DFT results

Calculations on LiZrSe2 (P-3m1) with PBEsol yield a DOS within ~0.2 eV of E_F of 0.386 states/eV per atom, a ⟨v_F⟩ of 5.440 10⁵ m/s, a direction-averaged ω_p of 4.165 eV, an in-plane Drude plasma frequency of 4.845 eV, a c-axis Drude plasma frequency of 2.261 eV and a directionally averaged resistivity–mean free path product of 16.20 10⁻¹⁶ Ω m².

With PBEsol, we obtain for MgCoNi2C (P4/mmm, tetragonal) a DOS within ~0.2 eV of E_F of 0.691 states/eV per atom, a G_VRH of 91.63 GPa, a polycrystalline Young's modulus (Hill) of 238.8 GPa, a C11 of 358.9 GPa, a C12 of 120.1 GPa and a C13 of 107.6 GPa.

Calculations on Sr2Cr3As2O2 (I-4m2, tetragonal) (at 4 GPa) with r2SCAN yield a DOS within ~0.2 eV of E_F of 0.282 states/eV per atom, a spin polarisation in the vicinity of the Fermi level of 13.61 % and a highest spin moment of any atom of 3.306 μ_B. Experimentally, Sr2Cr3As2O2 (I4/mmm) at ambient pressure has an ordered moment of 2.19 μB (for Cr, 4 K, neutron powder diffraction).

With r2SCAN, we obtain for VMoN2 (P-3m1, trigonal) a DOS within ~0.2 eV of E_F of 0.477 states/eV per atom, a ⟨v_F⟩ of 4.927 10⁵ m/s, a direction-averaged ω_p of 6.359 eV, an in-plane Drude plasma frequency of 6.791 eV, a c-axis Drude plasma frequency of 5.391 eV and a directionally averaged resistivity–mean free path product of 7.132 10⁻¹⁶ Ω m².

Calculations on Co2NbSi2 (I4/mmm, tetragonal) (on the lattice of Co2HfSi2) with r2SCAN yield a DOS within ~0.2 eV of E_F of 0.548 states/eV per atom.

Calculations on Si2Se3 (R-3m, rhombohedral) (on the lattice of Ge2Se3) with LDA yield a DOS within ~0.2 eV of E_F of 0.281 states/eV per atom.

Calculations on Ta4CoSi (I422, tetragonal) with GAM yield a DOS within ~0.2 eV of E_F of 0.914 states/eV per atom.

Calculations on WIrTiAl (F-43m, cubic) with HISS yield a DOS within ~0.2 eV of E_F of 0.333 states/eV per atom, a spin polarisation in the vicinity of the Fermi level of -78.63 %, a G_VRH of 116.5 GPa, a polycrystalline Young's modulus (Hill) of 300.0 GPa, a C11 of 362.3 GPa and a C12 of 171.0 GPa.

With r2SCAN+SOC, we obtain for CsVTe3 (C2221) a DOS within ~0.2 eV of E_F of 0.272 states/eV per atom.

With LDA, we obtain for Zr2Co2NiIr (C2/m) a DOS within ~0.2 eV of E_F of 1.220 states/eV per atom.

With HSE06, we obtain for alpha-ThSi2-type LaGe2 (I41/amd) (+1.5% uniaxial strain along [001], other dimensions held) (remark: doubtful) a DOS within ~0.2 eV of E_F of 0.280 states/eV per atom.

With BLYP, we obtain for LaAu4Zn (F-43m, cubic) a DOS within ~0.2 eV of E_F of 0.577 states/eV per atom.

Calculations on VO2 (Fm-3m) (on the lattice of CrO2) with PBEsol+U+SOC yield a DOS within ~0.2 eV of E_F of 0.604 states/eV per atom, a highest spin moment of any atom of 1.238 μ_B and a largest orbital moment magnitude on any atom of 0.036 μ_B.

With PBEsol, we obtain for Ti4PdHg (P4/mmm, tetragonal) (on the lattice of Zr4PdHg) a DOS within ~0.2 eV of E_F of 1.052 states/eV per atom.

With HSE06, we obtain for Ba2CuNiGe6 (Amm2) (at 8 GPa) a DOS within ~0.2 eV of E_F of 0.254 states/eV per atom.

With LDA (VWN), we obtain for Cd2Ag3 (Immm, orthorhombic) (-3% uniaxial strain along [001]) a DOS within ~0.2 eV of E_F of 0.282 states/eV per atom.

With N12, we obtain for Au2Ga2P2SbAs (P2, monoclinic) a DOS within ~0.2 eV of E_F of 0.324 states/eV per atom.

Calculations on D019 WCo3 (P63/mmc) (-3% biaxial strain in the (10-10) plane) with r2SCAN+rVV10 yield a DOS within ~0.2 eV of E_F of 0.520 states/eV per atom, a spin polarisation in the vicinity of the Fermi level of 8.45 % and a highest spin moment of any atom of 0.752 μ_B.

With r2SCAN, we obtain for La2Ag (I4/mmm) (remark: doubtful) a DOS within ~0.2 eV of E_F of 1.264 states/eV per atom.

With LAK, we obtain for MgZr (P-3m1, trigonal) a DOS within ~0.2 eV of E_F of 0.597 states/eV per atom.

Calculations on Ti2Rh6B (Fm-3m, cubic) with LDA yield a DOS within ~0.2 eV of E_F of 0.553 states/eV per atom.

Calculations on CdBi2SiN4 (I-42m, tetragonal) (at 10 GPa) with LDA yield a DOS within ~0.2 eV of E_F of 0.105 states/eV per atom.

Calculations on RuNiAgAl2 (I4mm, tetragonal) (+1.5% biaxial strain in the (001) plane) with LDA (VWN) yield a DOS within ~0.2 eV of E_F of 0.406 states/eV per atom.

With r2SCAN, we obtain for Sc3Sb2Se (Immm, orthorhombic) a DOS within ~0.2 eV of E_F of 0.370 states/eV per atom.